Simulation summary

With r2SCAN+D3(BJ), we obtain for Pb incorporated on the Ga sublattice (site 1 of 8) in ordered GaTe0.125Se0.625S0.25 in Pm (1 in every 32 substituted) a calculated largest energy gap near the Fermi level of 0.693 eV and a calculated ε(lowest unoccupied) − ε(highest occupied) of 0.000 eV. With HSE, we obtain for S incorporated on the Cl sublattice in Cl6 Hg1 Mn1 Rb2 in I4/mmm (1 in every 18 substituted) (remark: not the ground state) a calculated largest energy gap near the Fermi level of 1.075 eV, a calculated ε(lowest unoccupied) − ε(highest occupied) of 1.075 eV, a total spin magnetic moment of the cell of 14 μB and a largest local spin magnetic moment μ_spin of 4.529 μB. With HSE, we obtain for S substituting for O (2-fold site) in CaGa2As2O7 in R32 (1 in 21) a calculated largest energy gap near the Fermi level of 4.600 eV and a calculated ε(lowest unoccupied) − ε(highest occupied) of 4.600 eV. With HSE, we obtain for Te incorporated on the Cl sublattice in Cs2AgInCl6 (caesium silver indium chloride) in I4/mmm (1 in every 18 substituted) a calculated largest energy gap near the Fermi level of 0.825 eV, a calculated ε(lowest unoccupied) − ε(highest occupied) of 0.000 eV, a total spin magnetic moment of the cell of 1 μB and a largest local spin magnetic moment μ_spin of 0.589 μB. Calculations on In incorporated on the Sn sublattice in Hf1 Mg4 O8 Sn1 in F-43m (1 in every 4 substituted) with HISS yield a calculated largest energy gap near the Fermi level of 5.402 eV, a calculated ε(lowest unoccupied) − ε(highest occupied) of 0.000 eV, a total spin magnetic moment of the cell of 1 μB and a largest local spin magnetic moment μ_spin of 0.152 μB. Calculations on S substituting for Se (site 1 of 4) in In3GaSe4 in P-6m2 (1 in 24) with LDA yield a calculated largest energy gap near the Fermi level of 0.247 eV and a calculated ε(lowest unoccupied) − ε(highest occupied) of 0.247 eV. With GGA-PBEsol, we obtain for In substituting for Sn in SrSn2Se3 in C2/m (1 in 10) a calculated largest energy gap near the Fermi level of 0.311 eV and a calculated ε(lowest unoccupied) − ε(highest occupied) of 0.000 eV. With r²SCAN, we obtain for N incorporated on the O sublattice (site 2 of 2) in Mg2 O3 V1 in Immm (1 in every 18 substituted) a calculated largest energy gap near the Fermi level of 2.007 eV and a calculated ε(lowest unoccupied) − ε(highest occupied) of 0.000 eV. As measured, undoped CaMoO4 (tetragonal scheelite, I41/a) has a band gap of 3.79 eV (powder, UV-vis diffuse reflectance). Calculations on Sr incorporated on the Ca sublattice in scheelite-type calcium molybdenum oxide (25% Sr doping) with HSE yield a calculated largest energy gap near the Fermi level of 5.150 eV and a calculated ε(lowest unoccupied) − ε(highest occupied) of 5.150 eV. With r2SCAN50, we obtain for a neutral O vacancy defect in calcite-type iron(III) borate (supercell of 40 atoms) (remark: doubtful) a calculated largest energy gap near the Fermi level of 4.667 eV. Calculations on Tl2O (dithallium oxide) in R-3m with HSE yield a calculated largest energy gap near the Fermi level of 1.005 eV and a calculated ε(lowest unoccupied) − ε(highest occupied) of 1.005 eV. With HSE, we obtain for Te incorporated on the P sublattice in Al2 Bi1 P1 in I-42d (1 in every 8 substituted) a calculated largest energy gap near the Fermi level of 1.237 eV and a calculated ε(lowest unoccupied) − ε(highest occupied) of 0.000 eV. Experimentally, undoped Ag2 Ge1 Te3 (phase not stated) has a band gap of 0.25 eV (electrical). With HSE, we obtain for Ga incorporated on the Ge sublattice in Ag2 Ge1 Te3 in Cc (1 in every 6 substituted) a calculated largest energy gap near the Fermi level of 0.327 eV and a calculated ε(lowest unoccupied) − ε(highest occupied) of 0.000 eV. When undoped PtS (P42/mmc) is measured, the optical gap is 0.8 eV (298 K). With SCAN+rVV10, we obtain for Sn incorporated on the S sublattice in cooperite (platinous sulfide) (1 in every 16 substituted) (remark: doubtful: the moment doesn't fit the electron count, so bands are partly filled on this k-mesh) a calculated largest energy gap near the Fermi level of 0.316 eV and a calculated ε(lowest unoccupied) − ε(highest occupied) of 0.000 eV. When undoped AgInSe2 (I-42d) is measured, the band gap is 1.18 eV. Calculations on Re incorporated on the Ag sublattice in chalcopyrite AISe (1 in every 10 substituted) with TASK (remark: doubtful: the moment doesn't fit the electron count, so bands are partly filled on this k-mesh) yield a calculated largest energy gap near the Fermi level of 0.351 eV and a calculated ε(lowest unoccupied) − ε(highest occupied) of 0.000 eV. Measurements on undoped BiTaO4 (phase not stated) find a band gap of 2.6 eV. Calculations on a neutral Bi-on-Ta antisite defect in BiTaO4 (bismuth orthotantalate) in Pnc2 (supercell of 24 atoms) with SCAN yield a calculated largest energy gap near the Fermi level of 1.549 eV and a calculated ε(lowest unoccupied) − ε(highest occupied) of 1.549 eV.